Simulation summary

With r2SCAN with independent particles and HSE06's gap, where absorption reaches 1 per μm, we obtain for monoclinic Ge3 Hg3 O17 Si5 (No. 5) (remark: by direct transitions alone, 0.65 eV above the indirect gap) an optical absorption edge taken at α = 1 μm⁻¹ of 2.60 eV. With r2SCAN+rVV10, we obtain for GeSiSe4 (I-4) an enthalpy of formation of -0.40 eV per atom. Calculations on monoclinic Ba1 Be1 Ge1 O4 (No. 8) with HSE06 yield a theoretical band gap of 5.80 eV. With r2SCAN+rVV10, we obtain for hexagonal K1 P1 Sr1 (No. 189) a mass density of 2.93 g/cm3 and a cohesive energy of the solid of 2.90 eV per atom. With r2SCAN, harmonic, we obtain for tetragonal Ac2 Ba1 O5 Pd1 (No. 127) (element: Ba) a single-axis r.m.s. atomic displacement √⟨u²⟩ of Ba at T = 298 K (r2SCAN meta-GGA) of 0.133 angstrom. With r2SCAN+rVV10, we obtain for monoclinic Mn1 P1 S3 (No. 12) a net magnetic moment μ of 0.00 μ_B/atom. With r2SCAN+rVV10, we obtain for monoclinic N2 O1 Sr4 (No. 12) a mass density of 4.33 g/cm3, a decomposition energy (negative if stable) of 66 meV per atom and a cohesive energy of the solid of 4.21 eV per atom. With rev-vdW-DF2, we obtain for monoclinic Ba5 F6 Sb2 Te5 (No. 8) a net magnetic moment μ of 0.00 μ_B/atom. With r2SCAN, we obtain for TiO2 (Pnnm) a cell volume per atom of 11.7 Å3/atom. Experimentally, TiO2 (P42/mnm) has a volume of 10.41 Å³/atom (diffraction). Calculations on rhombohedral ordered Cs0.5Li0.5Bi (No. 166) with r2SCAN yield a mass density of 5.46 g/cm3, a decomposition energy (negative if stable) of 124 meV per atom, a cohesive energy of the solid of 2.07 eV per atom and a Fermi-level density of states of 0.36 per eV per atom. With r2SCAN+rVV10, we obtain for hexagonal Al1 N2 Nb1 (No. 194) a theoretical Kane parameter Ep for the transition across the lowest direct bandgap of 4.11 eV. With r2SCAN, we obtain for hexagonal Ni1 Te2 Ti3 Zr3 (No. 189) a cell volume per atom of 19.2 Å3/atom.